Simulation summary

NiGeTeO6 (space group P42nm); r²SCAN+U; calculated least direct gap: 1.77 eV
monoclinic Bi4O9B2 (space group P2_1/c); hybrid DFT (HSE06); calculated least direct gap: 3.99 eV; calculated band gap with spin-orbit coupling: 3.53 eV; vs experiment: band gap = 3.02 eV
orthorhombic PbCaO2 (space group Pmmn); hybrid DFT (HSE06); calculated least direct gap: 1.70 eV; calculated band gap with spin-orbit coupling: 1.59 eV
monoclinic Ga3SiCN3 (space group Pm); r²SCANh; calculated least direct gap: 3.80 eV; calculated band gap with spin-orbit coupling: 3.80 eV; density: 5.52 g/cm³; energy above competing phases: 47 meV/atom
tetragonal MgCu2SiTe4 (space group I-42m); r²SCAN+rVV10; calculated least direct gap: 1.11 eV; calculated band gap with spin-orbit coupling: 0.87 eV
pyrochlore Pt2Tl2O7; hybrid DFT (HSE06); calculated least direct gap: 1.93 eV
tetragonal Zn3As2 (space group P4_2/nmc); hybrid DFT (HSE06); calculated least direct gap: 0.62 eV; calculated band gap with spin-orbit coupling: 0.52 eV; vs experiment: Zn3As2 (I41/acd): band gap = 1.0 eV
orthorhombic SnZnSrSe4 (space group Fdd2); hybrid DFT (HSE06); calculated least direct gap: 2.73 eV; calculated band gap with spin-orbit coupling: 2.60 eV; vs experiment: SnZnSrSe4 (orthorhombic): band gap = 2.14 eV
orthorhombic Bi2TeO6 (space group Cmce); HSE06+D3; calculated least direct gap: 3.10 eV; calculated band gap with spin-orbit coupling: 3.02 eV; density: 9.13 g/cm³; energy above competing phases: 10 meV/atom
C4H10ONBr (space group P21/c); hybrid DFT (HSE06); calculated least direct gap: 6.19 eV; calculated band gap with spin-orbit coupling: 6.10 eV
tetragonal AlMg2CuTe4 (space group I-42m); hybrid DFT (HSE06); calculated least direct gap: 2.54 eV; calculated band gap with spin-orbit coupling: 2.32 eV
monoclinic Cs2GeSe3 (space group C2/m); hybrid DFT (HSE06); calculated least direct gap: 2.79 eV; calculated band gap with spin-orbit coupling: 2.66 eV
monoclinic Ta3ZrLaO11 (space group C2); r²SCAN+rVV10; calculated least direct gap: 3.99 eV
orthorhombic KSO2Br (space group Pmmn); hybrid DFT (HSE06); calculated least direct gap: 2.69 eV
monoclinic TlKO (space group C2/m); r²SCAN+rVV10; calculated least direct gap: 2.11 eV
orthorhombic TiLu2O5 (space group Cmcm); hybrid DFT (HSE06); calculated least direct gap: 4.87 eV